According to r2SCAN, hexagonal barium manganese oxide (BaMnO<sub>3</sub>) [No. 187] has a largest altermagnetic splitting of 0.05 eV and a lead of the best altermagnetic order over the best other of 5.1 meV per magnetic atom.
According to r2SCAN, on the structure from HSE06, rhombohedral yttrium copper selenide (YCu<sub>3</sub>Se<sub>3</sub>) [No. 148] has an electronic permittivity in r2SCAN of 9.67.
At the r2SCAN+U level, cubic uranium nitride (UN<sub>2</sub>) [No. 225] (no spin) shows a volume of 12.2 Å³/atom. Measurements on UN2 (Fm-3m) find a volume of 12.40 Å³/atom (diffraction).
According to GW (G₀W₀@r2SCAN), tetragonal barium beryllium fluoride (BaBeF<sub>4</sub>) [No. 88] (start: r²SCAN) has a computed band gap of 11.94 eV.
At the r2SCANh level, NiGaF6 [P-1] shows a computed band gap of 2.04 eV.
At the r2SCAN+rVV10 level, TlAgZn3Te5 [P1] shows a formation energy of -0.35 eV/atom.
According to r2SCAN+rVV10, K2CuTaS4 [Fddd] has a density of 3.65 g/cm³, an energy above competing phases of -5 meV/atom and a cohesive energy of 4.57 eV/atom.
At the r2SCAN level, triclinic Li-Mn-Pt compound Li<sub>2</sub>MnPt<sub>2</sub> [No. 2] shows a formation energy of -0.55 eV/atom.
At the r2SCAN level, tetragonal europium platinum hydride (EuPt<sub>2</sub>H<sub>6</sub>) [No. 123] shows a shear modulus of 40 GPa and a Young's modulus of 107 GPa.
According to HSE06, monoclinic cesium palladium mercury antimonide (Cs<sub>4</sub>PdHgSb<sub>2</sub>) [No. 12] has a computed least direct gap of 1.55 eV.
At the r2SCAN+rVV10 level, hexagonal H [No. 194] shows a density of 0.13 g/cm³, an energy above competing phases of -3 meV/atom and a cohesive energy of 2.34 eV/atom. In experiments on H2 (hcp, P63/mmc), the density is 0.088 g/cm³ (4 K). In experiments on H2 (solid, P63/mmc), the cohesive energy is 2.25 eV per atom (heat of atomization at melting point).
According to PBE, Hf3N4 [P2/m] has a density of 8.78 g/cm³, an energy above competing phases of 96 meV/atom and a cohesive energy of 7.25 eV/atom. In the lab, Hf3N4 (cubic (c-Hf3N4), I-43d) shows a density of 13.06 g/cm³.
According to r2SCAN+rVV10, tetragonal F3 Nb1 O1 [No. 79] has a density of 4.11 g/cm³, an energy above competing phases of 37 meV/atom and a cohesive energy of 5.71 eV/atom.
According to r2SCAN, Ti3Ni2Al11 [I4/mmm] has a density of 3.95 g/cm³, an energy above competing phases of 8 meV/atom, a cohesive energy of 4.43 eV/atom and a states at Fermi level of 0.39 per eV per atom.
At the G₀W₀@r2SCAN (with r2SCAN's spin-orbit coupling added) level, Fr2CsYBr6 [Fm-3m] shows a computed least direct gap by G0W0 with spin-orbit coupling of 6.61 eV and a computed excess of the least direct gap over the band gap by G0W0 with spin-orbit coupling of 0.00 eV.
According to r2SCAN+D4, GaGe2Br7 [C2/m] has a density of 3.91 g/cm³.
At the r2SCAN level, orthorhombic lithium lanthanum manganese telluride (LiLaMnTe<sub>3</sub>) [No. 63] shows a spin polarisation of a current along its best direction of 0.0 %, a largest altermagnetic splitting of 0.00 eV, a mean altermagnetic splitting of 0.000 eV and a lead of the best altermagnetic order over the best other of -0.6 meV per magnetic atom.
At the r2SCAN level, RbLi3TiO4 [I4/m] shows a volume of 12.3 Å³/atom.
According to r2SCAN, orthorhombic nickel hafnium sulfide (NiHfS<sub>2</sub>) [No. 62] has a bulk modulus of 111 GPa.
According to r2SCAN, rhombohedral potassium manganese iridium oxide (K<sub>2</sub>MnIrO<sub>6</sub>) [No. 146] has a computed least direct gap of 1.05 eV.
At the r2SCAN level, tetragonal rubidium indium iodide (Rb<sub>5</sub>In<sub>4</sub>I<sub>9</sub>) [No. 75] shows a density of 3.49 g/cm³, an energy above competing phases of 49 meV/atom and a cohesive energy of 2.52 eV/atom.
According to PBEsol, tetragonal titanium manganese hydride (TiMnH<sub>4</sub>) [No. 141] has a largest atomic moment of 1.34 μB, a magnetisation of 0.00 T, a size of the spin polarisation at Fermi level of 0.0 % and a lead of parallel spins over the best other order of -36 meV per magnetic atom.
At the r2SCAN+rVV10 level, cubic perovskite CsYbF3 [Pm-3m] shows a formation energy of -3.65 eV/atom.
At the r2SCAN level, orthorhombic Y-Ni-Tl compound YNiTl<sub>2</sub> [No. 63] shows a net magnetic moment of 0.00 μB/atom.